PtNi in R3̄m / PBEsol / density of electronic states g(E) within roughly 0.2 eV on either side of the Fermi level 1.477 states/eV per atom / mean carrier speed at the Fermi energy 3.334 10⁵ m/s / degree of spin polarisation around E_F -63.34 % / highest spin magnetic moment among all atomic sites 0.766 Bohr magnetons; vs experiment: Ni0.5Pt0.5 (alloy, Fm-3m): ordered moment 0.28 μB (for Ni, magnetic diffuse neutron scattering)
HfWSSe₃ in P3m1 / rev-vdW-DF2 / density of electronic states g(E) within roughly 0.2 eV on either side of the Fermi level 0.204 states/eV per atom
TiNbMoZn in P4mm, -3% uniaxial strain along [001] / rVV10 / density of electronic states g(E) within roughly 0.2 eV on either side of the Fermi level 0.840 states/eV per atom / mean carrier speed at the Fermi energy 2.812 10⁵ m/s / E(ε) − E(0) 8.069 meV/atom / uniaxial stress (tension positive) -5.148 GPa
Cr2SiMoC4 in P3m1 / r2SCAN / density of electronic states g(E) within roughly 0.2 eV on either side of the Fermi level 0.363 states/eV per atom / degree of spin polarisation around E_F 67.79 % / highest spin magnetic moment among all atomic sites 1.950 Bohr magnetons
hcp Ir in P63/mmc, +3.6% biaxial strain in the (11-20) plane / optB88-vdW / density of electronic states g(E) within roughly 0.2 eV on either side of the Fermi level 1.384 states/eV per atom / mean carrier speed at the Fermi energy 4.794 10⁵ m/s / E(ε) − E(0) 67.96 meV/atom / mean biaxial stress (tension positive) 19.35 GPa
Rh₂CuGe in Fm3̄m / TM / density of electronic states g(E) within roughly 0.2 eV on either side of the Fermi level 0.391 states/eV per atom / mean carrier speed at the Fermi energy 5.170 10⁵ m/s
ZrNbCr4 in F-43m / HSE06 / density of electronic states g(E) within roughly 0.2 eV on either side of the Fermi level 0.400 states/eV per atom
TaRu₅Si₄ in P4/mmm, P = 2 GPa / WC / density of electronic states g(E) within roughly 0.2 eV on either side of the Fermi level 0.367 states/eV per atom